CuP2 (P21/c), +1.6% uniaxial strain along [010]
functional: DFT (PBEsol)
lowest q = 0 optical phonon frequency ν_opt (minus sign if imaginary): 92.48 1/cm

ordered Ti₀.₅Zr₀.₅N (P-6m2)
functional: DFT (PBEsol)
lowest q = 0 optical phonon frequency ν_opt (minus sign if imaginary): 214.9 1/cm

cinnabar-phase CdTe
functional: DFT (r2SCAN)
crystallographic density D_x: 6.338 g/cm3
average distance from each atom to its closest neighbor: 2.868 Å
a: 4.562 Å
c lattice constant: 10.47 Å
shortest interatomic distance involving Cd: 2.868 Å
expt.: CdTe (F-43m): density = 5.86 g/cm³ (300 K)

ordered CdSe₀.₅Te₀.₅ (P3m1), biaxially strained by -0.8% in the (0001) plane
functional: DFT (PBEsol)
remark: without LO-TO splitting
top zone-centre optical mode: 178 1/cm

Ru₅Cu₂Al₇ (P4/mmm), ε_biax = +2.4% in the (001) plane, all other strains zero
functional: DFT (r2SCAN)
remark: doubtful
strain energy: 20.08 meV atom⁻¹

AlBSb₂, free-standing 2D crystal
functional: DFT (PBE)
computed electronic band gap: 0.67 eV

HfNbO₄ (R-3m)
functional: DFT (PBE)
formation energy: -3.01 eV per atom

Ag₂FCl (P4/mmm)
functional: DFT (PBEsol)
formation energy: -0.63 eV per atom

V₂N (I4₁/amd)
functional: SevenNet-l3i5 (machine-learned potential)
G_H: 105.1 GPa
VRH Young's modulus: 278.8 GPa
elastic modulus C11: 541.9 GPa
elastic modulus C12: 189.9 GPa
elastic modulus C13: 187.2 GPa
elastic modulus C33: 301.6 GPa

InGaAsSb (Pmm2)
functional: SevenNet-0 (machine-learned potential)
formation energy: -0.19 eV per atom

LaIrSi₃ (I4mm)
functional: PET-MAD-S 1.6 (machine-learned potential)
average volume per atom: 18.1 Å3/atom
expt.: volume = 17.99 Å³/atom (diffraction)

GeSi3O8 (P3)
functional: DFT (r2SCAN)
average volume per atom: 16.2 Å3/atom

ordered GaP₀.₈As₀.₂ (Imm2)
functional: GFN1-xTB (tight binding)
G_H: 37.42 GPa
VRH Young's modulus: 94.55 GPa

RbLuF₄ (R-3m)
functional: PET-MAD-S 1.6 (machine-learned potential)
remark: without LO-TO splitting
top zone-centre optical mode: 468 1/cm

ordered Mg₀.₅Zn₀.₅Se (P3m1)
functional: SevenNet-l3i5 (machine-learned potential)
formation energy: -0.97 eV per atom

Sr₂PbTiO₆ (P4mm), +1% strain along the [100] axis, no transverse cell relaxation
functional: DFT (PBEsol)
direction-averaged hole mass m_h (harmonic mean): 1.458 mₑ

SnSiGe₂O₈ (P2/m), +2.25% shear deformation between [001] and [010]
functional: r2SCAN+D3(BJ)
remark: doubtful: the differences between the cells may be largely numerical noise or rounding
direction-averaged hole mass m_h (harmonic mean): 1.493 mₑ

TaSi3C2Ge2 (P3m1)
functional: GFN1-xTB (tight binding)
average volume per atom: 15.3 Å3/atom

Ti₄CN₃ (P4/mmm)
functional: DFT (PBEsol)
remark: doubtful: it includes the strain energy of another functional's geometry
formation energy: -1.69 eV per atom

InSbNAs (P3m1)
functional: DFT (LDA)
bulk modulus K: 76 GPa

GeC3O8 (C2)
functional: DFT (LDA)
remark: doubtful: it includes the strain energy of another functional's geometry
formation energy: -1.36 eV per atom

B₂NAs (R3m)
functional: rSCAN
computed electronic band gap: 0.00 eV

rhombohedral Sb (R-3m), -2.4% biaxial strain in the (0001) plane
functional: PET-OMat-S (machine-learned potential)
strain energy: 8.742 meV atom⁻¹
avg. in-plane stress (+ = tension): -1.916 GPa

rhombohedral Sb₂Se₃
functional: optB88-vdW
computed electronic band gap: 0.00 eV
expt.: Sb2Se3 (phase not stated): band gap = 1.2 eV (direct, approximate)

ThRu2 (Fd-3m), -1% biaxial strain in the (001) plane
functional: DFT (PBEsol)
strain energy: 0.270 meV atom⁻¹
avg. in-plane stress (+ = tension): -0.407 GPa

Ge₂SiC (R3m), 8 GPa
functional: DFT (PBEsol)
computed electronic band gap: 0.00 eV

MoTiTe₄ (P4/mmm), biaxially strained by -0.75% in the (001) plane
functional: DFT (PBEsol)
average volume per atom: 24.8 Å3/atom

TiTa₂Co₉ (P4/mmm), 5 GPa
functional: LAK
average volume per atom: 11.8 Å3/atom

ordered Ge₀.₅Si₀.₅O₂ (Cmmm), biaxially strained by -1.5% in the (001) plane
functional: DFT (LDA)
remark: without LO-TO splitting
top zone-centre optical mode: 926 1/cm

CuGaCl4 (Cmmm), at 6 GPa
functional: hybrid DFT (HSE06)
computed direct band gap: 1.784 eV

IrRh (P4/mmm)
functional: DFT (LDA)
density of electronic states g(E) within roughly 0.2 eV on either side of the Fermi level: 1.177 states/eV per atom
mean Fermi velocity ⟨v_F⟩: 5.873 10⁵ m/s

La3Tl (Pm-3m)
functional: DFT (PBEsol)
average volume per atom: 30.7 Å3/atom
expt.: volume = 32.39 Å³/atom (diffraction)